First-principles data

At the PBEsol level, CsCl-type iron monoaluminide ([110] axis strained uniaxially by +2%) shows a V/N of 12 Å³/atom. In experiments on unstrained FeAl (Pm-3m), the volume is 12.32 Å³/atom (diffraction). At the EAM (force field) level, TaNi3 (Pmmn) (-0.5% biaxial strain in the (001) plane) shows a V/N of 12 Å³/atom. In the lab, unstrained TaNi3 (Pmmn) shows a volume of 12.22 Å³/atom (diffraction).